At the MS0 level, trigonal Ge1 I1 Na1 O6 (P312, trigonal) (remark: doubtful) shows a hole effective mass mh* harmonically averaged over directions of 5.162 m0.
According to r2SCAN+D3(BJ), Cs2LiInF6 (P-3m1) (remark: without LO-TO splitting) has a highest optical phonon frequency at Γ of 529 cm^-1.
At the rVV10 level, monoclinic ordered In0.75Ga0.25Se0.75S0.25 (Cm, monoclinic) shows a Voigt–Reuss–Hill shear modulus of 14.82 GPa, an E_Hill of 38.04 GPa and a Hill-averaged Poisson ratio of 0.283.
At the r2SCAN+rVV10 level, tetragonal strontium titanium nickel arsenide SrTiNiAs2 (I-4m2, tetragonal) shows an atomic volume of 20 Å^3/atom.
According to DFT (PBEsol), monoclinic yttrium thallium bismuth selenide YTl2BiSe4 (P2/m, monoclinic) (remark: doubtful: the gap is so narrow that the bands may be inverted) has a hole effective mass mh* harmonically averaged over directions of 0.311 m0.
According to DFT (PBEsol), orthorhombic Lu1 O4 Sb1 (Cmmm, orthorhombic) (remark: doubtful) has an ε(0) of 13.
At the r2SCAN+rVV10 level, hexagonal niobium platinum germanide NbPtGe (P63mc, hexagonal) shows a theoretical energy band gap of 0.0 eV. Experimentally, NbPtGe (Pnma) has a band gap of 0 eV (metallic, no gap).
At the DFT (PBEsol) level, cubic calcium scandium oxide Ca4Sc6O13 (I-43m, cubic) shows a minimum optical phonon frequency ω_min at the Γ point (imaginary modes negative) of 50.33 cm^-1, an average high-frequency dielectric constant of 3.214, a long-wavelength index of refraction (isotropic average) of 1.793 and a double refraction (ne − no) of 0.000.